Computed values

Formula  Space group  System  Functional  Remark  net spin moment [μ_B/atom]  measured
PtNiAu2  P2/m  on the lattice of PtPdAu2  DFT-PBEsol  -  0.09  -
LiFeNbO4  Imma  uniaxially strained by +2.4% along [100]  DFT-PBE  -  0.57  -
WVS2Te2  P-6m2  -  DFT-PBE  -  0.16  -
CuSeO4  Cmcm  -  PBE+U  -  0.17  -
Co7Ni  Pmm2  +1.5% biaxial strain in the (001) plane  LAK  -  1.67  -
Sc2MnFeO6  R3  -  DFT-PBE  -  0.10  -
GdAgSi2  C2/m  -  PBE+U  -  0.01  -
Gd4Ni13B4  Cmmm  -  PBE+U  -  1.34  -
NbWV2O8  Cmm2  -1.2% biaxial strain parallel to (100)  DFT-PBEsol  -  0.20  -
K4NiCo2O6  C2/m  -  DFT-r2SCAN  -  0.00  -
RuNiPt2  P4/mmm  -  DFT-PBEsol  -  0.12  -
Co2Pd  Immm  -  DFT-r2SCAN  -  1.37  -
MnFePdPt  Pmm2  fixed MnFePdNi cell  DFT (LDA)  -  1.08  -
stannite Ag2CoSnS4  -  -  DFT-PBE  -  0.37  -
IrCo6  Cmcm  -  DFT (LDA)  -  1.34  -
TiV3O8  Cm  biaxially strained by -3.6% in the (001) plane, cell otherwise fixed  rSCAN  -  0.25  -
PtNi5  Cmmm  spins alternating (100) planes  DFT-PBEsol  doubtful: the run may have ended in a false, metastable or unconverged electronic or spin state  0.00  -
Fe2Ni  C2/m  +0.5% biaxial strain parallel to (001)  DFT-PBEsol  -  1.80  -
L12 PtNi3  -  at 4 GPa  DFT-PBEsol  -  0.61  PtNi3 (Cu3Au type (L1_2), ordered, Pm-3m) at ambient pressure: saturation moment per atom = 0.38 μB (annealed, ordered; extrapolated to 0 K)
RbNiF4  Pmmn  -  PBE+U  -  0.00  -
CoC2N2S2  -  sheet, +6% uniaxial strain in its plane, at right angles to a shortest lattice vector  DFT-PBEsol  -  0.14  -
VSn2S6  P-3m1  -2% biaxial strain in the (0001) plane  DFT (LDA)  -  0.11  -
RbCuAlN2  P-4m2  +0.5% biaxial strain parallel to (001)  DFT-PBE  -  0.12  -
Mn6AlGaC2  Fm-3m  magnetic ordering: ferromagnetic  DFT (LDA)  -  0.91  -
BaCaCr2O6  P4/mmm  -3% biaxial strain parallel to (001)  PBE+U  not the ground state; doubtful  0.41  -
Mg2NiOF4  Cmc2_1  -  DFT-r2SCAN  -  0.25  -
MgCoAu  Amm2  at 10 GPa  DFT-PBEsol  -  0.45  -
B1 FeO  -  uniaxially strained by +3% along [111]  DFT-r2SCAN  -  2.00  -
CdI2-type FeBr2  P-3m1  -1% uniaxial strain along [11-20]  DFT (LDA)  -  1.33  unstrained FeBr2 (P-3m1): saturation moment per atom = 1.416 μB (in a saturating field, 4.2 K, magnetization above the metamagnetic transition at 3.15 T)
FeCo2Pd  P4mm  biaxially strained by +3.6% in the (110) plane, cell otherwise fixed  DFT-PBE  -  1.66  -
Cs2CuF6  Fm-3m  -3% axial strain along [111] at fixed cross-section  vdW-DF-cx  -  0.00  -
Y3TiO6  P-62m  +0.75% biaxial strain in the (0001) plane  DFT (LDA)  -  0.07  -